Simulation summary

tetragonal CdSiN2 (space group I-42d), at 20 GPa; DFT-PBEsol; computed lowest direct bandgap 2.773 eV
monoclinic Rb2AgInBr4 (space group P2/m); r2SCAN+rVV10+SOC; computed lowest direct bandgap 2.902 eV
trigonal KCaBiI6 (space group P312); hybrid DFT (HSE06); computed lowest direct bandgap 3.680 eV
BaPb3Se4 (space group Cmmm); DFT (LDA); computed lowest direct bandgap 0.745 eV
orthorhombic ordered Ge0.2Si0.8C (space group Imm2), in the SnSi4C5 lattice; DFT (r2SCAN); computed lowest direct bandgap 1.750 eV
monoclinic MgSnO3 (space group P21/m), in the MgGeO3 lattice; DD-RSH-CAM; computed lowest direct bandgap 5.004 eV
cubic ZnO2 (space group Pa-3); r2SCAN50; computed lowest direct bandgap 8.701 eV
monoclinic CuSn2GaO4 (space group C2/m), uniaxially strained by +3% along [001]; PBEsol+U; computed lowest direct bandgap 1.575 eV
monoclinic In2C3N6 (space group C2/m); GW (G0W0@r2SCAN); computed lowest direct bandgap 3.280 eV
MgZnO2 (space group Cmmm), -0.5% biaxial strain in the (001) plane; hybrid DFT (HSE06); computed lowest direct bandgap 3.772 eV [experimental value: MgZnO2 (alloy, P63mc): band gap = 4.5 eV (film)]
AgGa4AlS8 (space group P-42m), on the lattice of AgGa4AlSe8; hybrid DFT (HSE06); computed lowest direct bandgap 2.153 eV
zinc-blende CdTe (space group F-43m), +3% uniaxial strain along [001], other dimensions held; RS-DDH; computed lowest direct bandgap 1.131 eV [experimental value: unstrained CdTe (F-43m): band gap = 1.44 eV]
TiSn3S5Se3 (space group R3m); TASK; computed lowest direct bandgap 0.877 eV
trigonal TlMgRhI6 (space group P312); hybrid DFT (HSE06); computed lowest direct bandgap 2.342 eV
Cd3S2Se (space group Imm2); DFT-PBEsol; computed lowest direct bandgap 0.768 eV
CuHg2InSe4 (space group I-4), +0.5% biaxial strain in the (001) plane; HISS; computed lowest direct bandgap 0.706 eV; energy difference ΔE with respect to the unstrained lattice 0.273 meV per atom; half-trace of the in-plane stress tensor (compression negative) 0.339 GPa